When RuZr$_{3}$N$_{4}$ in I4/mmm is calculated with DFT-r2SCAN, the DOS near E$_{F}$ (about ±0.2 eV) is 0.415 states/eV per atom, the VRH shear modulus G is 113.5 GPa, the aggregate Young's modulus Y (VRH) is 298.1 GPa, the elastic stiffness coefficient c$_{11}$ is 498.4 GPa, the elastic stiffness coefficient c$_{12}$ is 136.6 GPa and the elastic stiffness coefficient c$_{13}$ is 138.6 GPa.

We ran DFT (LDA) on 3R-calcium disilicide in R-3m (+2.4% axial strain in the [1-100] direction) and found that its DOS near E$_{F}$ (about ±0.2 eV) is 0.250 states/eV per atom and its average Fermi velocity is 4.178 10⁵ m/s.

When HfN (Fm-3m) is measured, the plasma energy is 8.09 eV (film, 295 K, Drude-Lorentz fit to published optical spectra). We ran DFT-PBE on rock-salt HfN in Fm-3m (-1.2% biaxial strain in the (110) plane) and found that its DOS near E$_{F}$ (about ±0.2 eV) is 0.305 states/eV per atom, its average Fermi velocity is 10.69 10⁵ m/s, its ħω_p (directional average) is 9.227 eV, its bulk resistivity × MFP, directional mean is 6.542 10⁻¹⁶ Ω m², its energy difference ΔE with respect to the unstrained lattice is 5.850 meV/atom and its average in-plane normal stress (+ tensile, − compressive) is -6.572 GPa.

When NbTa$_{2}$C$_{3}$ in P-3m1 (at the lattice parameters of HfTa$_{2}$C$_{3}$) is calculated with DFT-PBEsol, the DOS near E$_{F}$ (about ±0.2 eV) is 0.332 states/eV per atom, the ħω_p (directional average) is 7.363 eV, the intraband plasma frequency ω$_{p}$ (E ∥ ab) is 7.393 eV, the c-axis unscreened plasma energy is 7.301 eV, the bulk resistivity × MFP, directional mean is 7.565 10⁻¹⁶ Ω m² and the ρ$_{0λ}$ along c is 7.787 10⁻¹⁶ Ω m².